As measured, unstrained Ga2PAs (alloy, F-43m) has a band gap of 2.0 eV (300 K). According to GGA-PBE, CuPt-ordered Ga2PAs (space group R3m) (on the lattice of Al2PAs) has a calculated electronic band gap of 0.7 eV. When HgCl (I4/mmm) is measured, the volume is 27.35 Å³/atom (diffraction). According to SevenNet-0+D3(BJ) (machine-learned potential), calomel (HgCl) has an average volume per atom of 28 Å3/atom. At the LDA level, perovskite CsCaF₃ shows a static k value of 9. At the SevenNet-l3i5 (machine-learned potential) level, Co₄Pd (space group Cmcm, orthorhombic) shows a bulk elastic modulus of 210 GPa. According to GGA-PBE, In3NiSn (space group Cm) has a mean distance d_avg of the 6 nearest atoms from the Ni site of 2.631 Å. At the vdW-DF-C09 level, Mo₃WS₈ (space group Pmm2, orthorhombic) shows a formation energy from the elements of -1.2 eV per atom. According to RPBE, YGa₂AlN₄ (space group Pm, monoclinic) (remark: doubtful: it includes the strain energy of another functional's geometry) has a formation energy from the elements of -0.6 eV per atom. At the GGA-PBE level, C15b HfNi₅ (uniaxial [110] strain of +3%) shows an average volume per atom of 13 Å3/atom. At the GGA-PBE level, Li₄YTaO₆ (space group C2, monoclinic) (uniaxial [100] strain of +1.6%) shows an electron effective mass of 0.86 m₀. According to LDA, TaNbCN (space group P3m1, trigonal) (uniaxial [0001] strain of +1.5%) has a calculated electronic band gap of 0.0 eV. In the lab, unstrained ZrO2 (tetragonal, P42/nmc) shows a band gap of 5.8 eV. At the GGA-PBEsol level, ZrO₂ (space group P4₂/nmc, tetragonal) (uniaxial [110] strain of +0.75%) shows a calculated electronic band gap of 3.9 eV. According to GGA-PBEsol, HoAs (space group Fm-3m, cubic) has a magnetic moment of 1.9 μ_B/atom. At the GGA-PBEsol level, tetragonal PbTiO₃ (P = 8 GPa) (remark: doubtful) shows an electron effective mass of 0.67 m₀. According to LDA, TaW₂MoSe₈ (space group Pmm2, orthorhombic) (remark: doubtful) has a mean density of states in a window of roughly ±0.4 eV centred on E_F of 0.261 states/eV per atom. At the GGA-PBEsol level, HfTi3Si4 (space group Pmmm) (-0.75% uniaxial strain along [001]) shows a unit-cell parameter a of 3.677 Å, a b of 4.278 Å, a cell parameter along the c axis of 7.549 Å, a D_calc of 6.075 g/cm3, an average nearest-neighbor distance ⟨d_NN⟩ of 2.616 Å and a smallest first-neighbour distance of silicon of 2.586 Å. At the LDA level, CuZn2GaS4 (space group I-42m) (-1.5% uniaxial strain along [001]) shows a ΔE vs. the undeformed cell of 0.846 meV atom⁻¹ and a uniaxial stress σ (positive in tension) of -0.974 GPa.